DFT results

With DFT-PBEsol, we obtain for NbTiSc2CN3 (P63mc) a shear modulus of 190 GPa and a Young's modulus of 458 GPa.
With DFT-r2SCAN, we obtain for FeCa2H6 (Fm-3m) a shear modulus of 49.3 GPa and a Young's modulus of 117 GPa.
With DFT-r2SCAN, we obtain for MoCr3O6 (R3) a shear modulus of 94 GPa and a Young's modulus of 248 GPa.
Calculations on NbZrN (P4/nmm) with DFT-r2SCAN yield a shear modulus of 74 GPa and a Young's modulus of 199 GPa.
With DFT-r2SCAN, we obtain for Ge3SeS2 (P3m1) a shear modulus of 18 GPa and a Young's modulus of 45 GPa.
With DFT-PBEsol, we obtain for Ni2MgSi (Fm-3m) a shear modulus of 57 GPa and a Young's modulus of 152 GPa.
With r2SCAN+D4, we obtain for Al4Zr2C5 (R-3m) a shear modulus of 139 GPa and a Young's modulus of 338 GPa.
Calculations on V4Sr2KSi2N11 (P4bm) with DFT-r2SCAN yield a shear modulus of 57 GPa and a Young's modulus of 144 GPa.
With DFT-r2SCAN, we obtain for ZrCaSiF2 (P3m1) a shear modulus of 41 GPa and a Young's modulus of 104 GPa.
With DFT-r2SCAN, we obtain for AlHf3N (Cmcm) a shear modulus of 108 GPa and a Young's modulus of 264 GPa. When AlHf3N (phase not stated) is measured, the shear modulus is 100 GPa (ceramic) and the Young's modulus is 246 GPa (ceramic).
Calculations on P2S3 (C2) with r2SCAN+rVV10 yield a shear modulus of 10.8 GPa and a Young's modulus of 27.3 GPa.
With DFT-r2SCAN, we obtain for Pt4Li3Ge (I4/mmm) a shear modulus of 69 GPa and a Young's modulus of 180 GPa.
Calculations on TiRaS3 (P63/mmc) with r2SCAN+rVV10 yield a shear modulus of 17 GPa and a Young's modulus of 45 GPa.
Calculations on MoSrO4 (P21/c) with r2SCAN+U yield a shear modulus of 21 GPa and a Young's modulus of 55 GPa. When MoSrO4 (I41/a) is measured, the shear modulus is 33 GPa and the Young's modulus is 87 GPa.
Calculations on In2ZnAg2S5 (Cm) with DFT-r2SCAN yield a shear modulus of 18 GPa and a Young's modulus of 50 GPa.
Calculations on InNb2N (P63/mmc) with DFT-r2SCAN yield a shear modulus of 73 GPa and a Young's modulus of 191 GPa.
With r2SCAN+rVV10, we obtain for Rb2Sn5As6 (I-43m) a shear modulus of 2 GPa and a Young's modulus of 6 GPa.
With DFT-r2SCAN, we obtain for Co2CrMgP2 (P21/m) a shear modulus of 102 GPa and a Young's modulus of 251 GPa.
With DFT-r2SCAN, we obtain for NdNiGe2 (Cmcm) a shear modulus of 54 GPa and a Young's modulus of 139 GPa.
Calculations on CaGeTe2 (Pm) with r2SCAN+rVV10 yield a shear modulus of 19 GPa and a Young's modulus of 49 GPa.
With r2SCAN+rVV10, we obtain for Sb2TeS2 (R-3m) a shear modulus of 20 GPa and a Young's modulus of 51 GPa.
With DFT-r2SCAN, we obtain for ULi3O3N (Imm2) a shear modulus of 64 GPa and a Young's modulus of 156 GPa.
With DFT-r2SCAN, we obtain for NaPO3 (P21/c) a shear modulus of 17 GPa and a Young's modulus of 43 GPa.
With DFT-r2SCAN, we obtain for Zr3N4 (Fd-3m) a shear modulus of 91 GPa and a Young's modulus of 239 GPa. Measurements on Zr3N4 (Pnma) find a Young's modulus of 171.5 GPa (film, mean of five paired hardness and modulus readings).
Calculations on Y3Sb2Te3 (I4/mmm) with r2SCAN+rVV10 yield a shear modulus of 32 GPa and a Young's modulus of 81 GPa.
Calculations on Sn2Rh3TiZr2Li3Ge (I-4m2) with r2SCAN+rVV10 yield a shear modulus of 75 GPa and a Young's modulus of 191 GPa.
With DFT-r2SCAN, we obtain for W9C4 (R32) a shear modulus of 177 GPa and a Young's modulus of 454 GPa.
With DFT-r2SCAN, we obtain for SiBCP (P3m1) a shear modulus of 172 GPa and a Young's modulus of 397 GPa.
Calculations on MoTiN2 (P63/mmc) with DFT-r2SCAN yield a shear modulus of 138 GPa and a Young's modulus of 363 GPa.
With DFT-r2SCAN, we obtain for Zr4MgN6 (C2/m) a shear modulus of 116 GPa and a Young's modulus of 290 GPa.
With r2SCAN+rVV10, we obtain for CuNOF4 (P21/m) a shear modulus of 20 GPa and a Young's modulus of 53 GPa.
With r2SCAN+U, we obtain for PdNiZnO4 (P4122) a shear modulus of 63 GPa and a Young's modulus of 169 GPa.